DFT-r2SCAN predicts that Ir6Mo2TiHf7 (C2) has a cell volume per atom of 17 Å3/atom.
DFT-r2SCAN predicts that LaTl2BiSe4 (P2/m) has a cell volume per atom of 31 Å3/atom.
r²SCAN+rVV10 gives Pb4Cd2O4Br3Cl (P1) a cell volume per atom of 23 Å3/atom.
r²SCAN+SOC predicts that PtIrRu4W2 (Amm2) has a cell volume per atom of 14 Å3/atom.
DFT (LDA) gives Ba2VO4 (I4/mmm) a cell volume per atom of 14 Å3/atom.
DFT-r2SCAN gives PtRh3 (P4/mmm) a cell volume per atom of 14 Å3/atom.
OFR2 gives Mg2Cd4Y3Ag3 (Imm2) a cell volume per atom of 21 Å3/atom.
MACE-MPA-0 (machine-learned potential) gives SiO2 (P6222) a cell volume per atom of 14 Å3/atom. Experiment gives it a volume of 13.23 Å³/atom (diffraction).
DFT-PBEsol gives Mo2Sc2C3 (P-1) a cell volume per atom of 13 Å3/atom.
DFT-PBEsol predicts that PdSr2RaO5 (Immm) has a cell volume per atom of 15 Å3/atom.
PBEsol+D3 gives Sb4SiSe2S6 (R3m) a cell volume per atom of 25 Å3/atom.
DFT (LDA) predicts that ZnCaSi (P63/mmc) has a cell volume per atom of 20 Å3/atom.
DFT-r2SCAN gives Cd8S3O2SeTe2 (Pmm2) a cell volume per atom of 25 Å3/atom.
EAM (force field) gives Ti2MoNi (P4/mmm) a cell volume per atom of 15 Å3/atom.
DFT-PBEsol predicts that BaRu2Sb2 (Fmmm) (remark: doubtful: it relaxed to a cell whose proportions differ from the given one's by over 8%) has a cell volume per atom of 24 Å3/atom.
SevenNet-0 (machine-learned potential) gives Sn2Zn2As3Sb (P1) a cell volume per atom of 28 Å3/atom.
DFT-r2SCAN predicts that InAl3O6 (Cm) has a cell volume per atom of 11 Å3/atom.
DFT-HSE06 predicts that Sr3Al2As4 (C2/c) has a cell volume per atom of 27 Å3/atom.
PET-OMAD-S (machine-learned potential) predicts that PtCuAg4 (C2/m) has a cell volume per atom of 15 Å3/atom.
DFT-r2SCAN predicts that Ir2Sb2TeS (P21) has a cell volume per atom of 21 Å3/atom.
DFT-r2SCAN predicts that In2Sc2LuYO (Cmcm) has a cell volume per atom of 22 Å3/atom.
DFT (LDA) predicts that PtPd5Fe2 (I4/mmm) has a cell volume per atom of 14 Å3/atom.
r²SCAN+SOC gives TaMgGe (P4/nmm) a cell volume per atom of 19 Å3/atom.
DFT-PBEsol predicts that Cu2AgPd3 (P-3m1) has a cell volume per atom of 14 Å3/atom.
DFT-r2SCAN gives cesium hexachloroosmate (Cs2OsCl6) (Fm-3m) a cell volume per atom of 30 Å3/atom.
r²SCAN+rVV10 predicts that GeBiTe3 (P21/m) has a cell volume per atom of 31 Å3/atom.
DFT-r2SCAN gives AgInTe2 (Pna21) a cell volume per atom of 34 Å3/atom. As measured, AgInTe2 (I-42d) has a volume of 33.02 Å³/atom (diffraction).
DFT-HSE06 gives TaSr2RbO5 (Immm) a cell volume per atom of 16 Å3/atom.
DFT-PBEsol gives Co3VTa2 (P63/mmc) a cell volume per atom of 13 Å3/atom.
DFT-HSE06 predicts that Ni2CuPt6WMo2 (Cmmm) has a cell volume per atom of 14 Å3/atom.
TM predicts that Al2Ru (Fddd) has a cell volume per atom of 14 Å3/atom.
DFT-PBEsol gives TiSe2 (Fd-3m) a cell volume per atom of 21 Å3/atom. In experiments on TiSe2 (P-3m1), the volume is 21.80 Å³/atom (diffraction).